NaLaOS (space group No. 129) by r2SCAN+rVV10 → density 4.44 g/cc, signed distance to the hull of all other phases (positive above) 66 meV/atom, energy of cohesion 5.42 eV/atom
BaSrO2 (space group No. 166) by a calculation of effective masses (r2SCAN on HSE06's structure, without spin-orbit coupling) → minimum eigenvalue of the hole effective-mass tensor 1.90 m0, largest principal effective mass of holes 2.02 m0, separation ΔE between the top valence band and the next lower band at the hole band edge 0.03 eV, minimum energy separation to the next conduction band for states near the CBM 3.23 eV, minimum energy spacing between the highest and second-highest valence bands near the band edge 0.00 eV, splitting between the spin-up and spin-down conduction band minima 0.00 eV
NaMo6Se6S2 (space group R-3) by r2SCAN → density 6.02 g/cc, signed distance to the hull of all other phases (positive above) 14 meV/atom, energy of cohesion 4.49 eV/atom, N(EF) 0.53 per eV per atom
La2AsO4(N3) (space group No. 2) by r2SCAN+rVV10 (remark: without LO-TO splitting) → maximum zone-center phonon frequency (no LO-TO splitting) 2180 cm⁻¹
Lu2CdS4 (space group Fd-3m) by r2SCAN, of the electrons alone, at long wavelengths → Δn 0.000, refractive index n 2.386
K3F7 (space group C2/m) by r2SCAN+rVV10 → density 2.78 g/cc, energy of cohesion 2.76 eV/atom
Si(OH)F3 (space group No. 20) by r2SCAN → formation energy per atom -2.71 eV/atom
Tl2I3Br (space group No. 107) by r2SCAN → ε∞ (r2SCAN) 6.16
K2PtBr6 (space group No. 87) by r2SCAN+rVV10 → atomic volume 29.5 Å³ per atom [experiment: K2PtBr6 (Fm-3m): volume 30.80 Å³/atom (diffraction)]
CsNa2Sb (space group No. 59) by the Wannier-Mott model (on r2SCAN's masses and permittivity) → exciton radius in the hydrogenic Wannier-Mott model 26.7 Å, exciton binding energy in the hydrogenic Wannier model 0.043 eV
Na2Sr2Hg (space group No. 139), pair: Na Sr by PET-MAD scaled to r2SCAN, in a cluster expansion on structures that the potential relaxed and DFT didn't → order–disorder temperature TOD from a cluster expansion fitted to ML-potential energies and scaled to DFT 2350 K, degree of antisite disorder at T = 1000 K from an ML-potential cluster expansion rescaled to DFT 2.4 %, energy of ordering from an MLFF-trained cluster expansion scaled to density functional theory 109 meV/atom
MnO(OH) (space group No. 31) by r2SCAN+rVV10 → maximum on-site magnetic moment 3.21 μB, Js 0.00 T, lowest energy among non-FM spin configurations, referenced to FM -65.7 meV per magnetic atom
Sr4OI3Br3 (space group No. 186) by r2SCAN → net spin moment 0.00 μ_B/atom
LiTiAl6 (space group No. 225) by r2SCAN → density 2.88 g/cc, signed distance to the hull of all other phases (positive above) 34 meV/atom, energy of cohesion 3.72 eV/atom, N(EF) 0.28 per eV per atom
ZrBr2Cl2 (space group No. 65) by r2SCAN, of the electrons alone, at long wavelengths → Δn 0.283, refractive index n 1.957
α-TaO(PO4) by r2SCAN → formation energy per atom -2.79 eV/atom